[PET-OMat-S+D3(BJ) (machine-learned potential)] AuAsSe4 (P-1): shear modulus (Hill average) = 9.04 GPa, Young's modulus (Hill average) = 23.23 GPa, highest zone-centre vibration of the computed cell = 287.6 cm⁻¹, Poisson's ratio (Hill average) = 0.284
[TM] C11b AlCr2 (I4/mmm), -1.6% biaxial strain in the (110) plane: density of states within about 0.2 eV of the Fermi level = 0.812 states/eV per atom, mean Fermi velocity = 2.832 10⁵ m/s, energy relative to the unstrained cell = 8.283 meV/atom, mean in-plane stress, positive in tension = -6.943 GPa
[HSE06] ZnAgBa4 (P4/mmm): density of states within about 0.2 eV of the Fermi level = 1.014 states/eV per atom, shear modulus (Hill average) = 9.82 GPa, Young's modulus (Hill average) = 24.11 GPa, elastic constant C11 = 33.96 GPa, elastic constant C12 = 5.33 GPa, elastic constant C13 = 6.74 GPa
[BEEF-vdW] HgTe (Pnma): volume = 38.1 Å³/atom [expt.: HgTe (F-43m): volume 33.70 Å³/atom (diffraction)]
[r2SCAN] Sr2Nb2O7 (C2/m): bulk modulus = 81 GPa
[HSE06] RbLiCaSe2 (I-4m2): theoretical band gap = 3.45 eV
[r2SCAN] SnHfLaNaO6 (R3): elastic constant C44 = 33.98 GPa, highest zone-centre vibration of the computed cell = 792.5 cm⁻¹, Poisson's ratio (Hill average) = 0.346, longitudinal speed of sound in a polycrystal = 5.735 km/s, transverse speed of sound in a polycrystal = 2.781 km/s, elastic Debye temperature = 395.2 K
[r²SCAN+D3(BJ)-ATM] Bi2PdBaO6 (R3): electron effective mass = 1.91 m_e